Calculated properties

magnesium telluride [R3m], -1% biaxial strain in the (0001) plane by r²SCAN → volume per atom 33 A^3/atom [observed: unstrained MgTe (P63mc): volume 33.00 Å³/atom (diffraction)]
RhNaBr6 [R-3] by HSE → volume per atom 28 A^3/atom
Pt2P3N [P2_1], -3% uniaxial strain along [010] by r²SCAN → E_strain 15.34 meV atom⁻¹, uniaxial tensile stress (negative in compression) -11.89 GPa
Hg2Cd3SeTe4 [R3m], -2.4% biaxial strain in the (10-10) plane, other dimensions held by SevenNet-0 (machine-learned potential) → lowest q = 0 optical phonon frequency ν_opt (minus sign if imaginary) 14.51 cm^-1
Li2ClI [I-42d] by GGA-PBEsol (remark: without LO-TO splitting) → top zone-centre optical mode 387 cm^-1
In3NaP2Te2 [P-4m2], -3% biaxial strain in the (001) plane by GGA-PBEsol → lowest q = 0 optical phonon frequency ν_opt (minus sign if imaginary) 13.82 cm^-1
PbLi2GeS3Se [Cm], +1% biaxial strain in the (010) plane by PET-MAD-S 1.6 (machine-learned potential) → volume per atom 22 A^3/atom
Rh3Ti [Pm-3m], -3% uniaxial strain along [001] by PET-OMAD-S (machine-learned potential) (remark: without LO-TO splitting) → top zone-centre optical mode 234 cm^-1
GaW2C [P6_3/mmc] by PET-OMat-S (machine-learned potential) → VRH shear modulus G 79.09 GPa, Young's modulus E in the Hill approximation 209.3 GPa, elastic stiffness coefficient c11 289.1 GPa, elastic stiffness coefficient c12 119.6 GPa, elastic stiffness coefficient c13 173.6 GPa, elastic stiffness coefficient c33 266.4 GPa
KTl2AlF6 [Fm-3m] by WC → average electron effective mass 0.49 m0
zincblende magnesium sulfide by GGA-PBEsol → E_f -1.4 eV per atom [observed: MgS (Fm-3m): formation enthalpy -1.793 eV/atom (298.15 K)]
AgPdO2 [Pmmm] by HSE → lowest q = 0 optical phonon frequency ν_opt (minus sign if imaginary) 122.7 cm^-1